DFT (PBEsol) gives the (0001) surface of Li5In4 [P-3m1] (8.8 Å film) (remark: doubtful) a work function φ of 2.9 eV. DFT (PBEsol) predicts that Ba2HfNbO6 [No. 123] has an a-axis length of 4.117 Å and a lattice parameter c of 8.246 Å. DFT (r2SCAN) gives a (110) film of CdTe (about 9 Å thick, with Se for the outermost Te) an ionization potential (IP) of 5.7 eV. DFT (PBE) predicts that tetragonal zirconium(IV) oxide has a calculated band gap Eg of 4.1 eV. Experiment gives ZrO2 (P42/nmc) a band gap of 5.8 eV (tetragonal). SCAN predicts that a neutral missing tin atom in Sn2Si3Ge5 [No. 119] (30-site supercell, all Δμ = 0 relative to the elemental phases) has an energy of formation of 2.4 eV. DFT (PBEsol) predicts that a (110)-oriented BC2N surface [No. 17] (7.7-Å-thick slab) has a mean nearest-neighbour distance of 1.441 Å, a separation of the film's two opposite outermost atomic planes of 6.497 Å and a minimum nearest-neighbour distance of 1.380 Å. mBJ gives Ag2Mg4Ga2Se7S [Pm] a calculated band gap Eg of 2.8 eV. DFT (r2SCAN) predicts that C [Fd-3m] has an ω_max(Γ) of the simulation cell of 1330 cm^-1. DFT (PBE) gives a (010)-oriented YSc2N3 surface [No. 71] (4.7-Å-thick slab) a γ_surf of 1.0 J/m2. DFT (r2SCAN) gives rock-salt stannous sulfide [No. 225] an ω_max(Γ) of the simulation cell of 103.7 cm^-1. r2SCAN+rVV10 predicts that Sn substituting for Mo (site 1 of 2) in MoWN2 [P-6m2] (16.7% Sn) has a density of states within about 0.4 eV of the Fermi energy of 0.467 states/eV per atom. DFT (PBE) predicts that the (001) surface of FeTi2S2Se2 [C2/m] (10.5 Å film) (remark: doubtful) has a density of states within about 0.2 eV of the Fermi energy of 0.523 states/eV per atom. DFT-LDA predicts that N substituting for O (4-fold site) in InAl3O6 [R3] (8.33% N) has a cell spin magnetic moment of 1 μ_B and a max. atomic spin moment ms of 0.605 μ_B. optB88-vdW gives the (100) surface of orthorhombic PtSi [Pnma] (11.2 Å film) a work function φ of 5.0 eV. As measured, PtSi (Pnma) has a work function of 5.4 eV (300 K). RPBE gives the (110) surface of Si2N2O [Cmc21] (14.2 Å film) a CBM depth below vacuum of 2.9 eV. DFT (PBE) predicts that the (11-20) surface of NbVN2 [P-6m2] (8.6 Å film) has a density of states within about 0.2 eV of the Fermi energy of 0.657 states/eV per atom. DFT-LDA predicts that a neutral missing indium atom in In4Sb3As [No. 215] (supercell size: 32 atoms) (remark: doubtful: the moment doesn't fit the electron count, so bands are partly filled on this k-mesh) has a cell spin magnetic moment of 0.802 μ_B and a max. atomic spin moment ms of 0.105 μ_B. DFT (PBEsol) gives a neutral In vacancy (next to 1 P and 3 Sb) in In5P2AsSb2 [Cm] (30-atom cell) (remark: doubtful: the moment doesn't fit the electron count, so bands are partly filled on this k-mesh) a calculated energy gap between occupied and unoccupied states of 0.000 eV. DFT (r2SCAN) predicts that HfZr3C2Si2 [No. 6] has a volumetric mass density of 7.610 g/cm³, a mean nearest-neighbour distance of 2.360 Å, an a-axis length of 5.049 Å, a lattice constant b of 3.407 Å, a lattice parameter c of 6.752 Å and a lattice angle β of the conventional cell of 90.03 degrees. DFT (r2SCAN) gives B2 CoTi [No. 221] a density of states within about 0.2 eV of the Fermi energy of 0.606 states/eV per atom, a mean magnitude of the group velocity on the Fermi surface of 4.130 10⁵ m/s, a degree of spin polarisation around EF of 67.08 % and a max. atomic spin moment ms of 1.398 μ_B. DFT-LDA predicts that a nanosheet of niobium oxydiiodide [No. 5] (2-layer-thick film) has a CBM depth below vacuum of 4.8 eV. rigid-ion Morse (force field) predicts that tetragonal γ-lithium aluminium oxide has a mean atomic volume of 10 A^3/atom. As measured, LiAlO2 (P41212) has a volume of 10.43 Å³/atom (345 K, diffraction). DFT (r2SCAN) gives the (10-10) surface of TiNbC2 [R-3m] (3.6 Å film) a work function φ of 3.5 eV. DFT (PBE) predicts that a (110)-oriented Li2PtSb surface [No. 216] (9.0-Å-thick slab) has a density of states within about 0.2 eV of the Fermi energy of 0.307 states/eV per atom.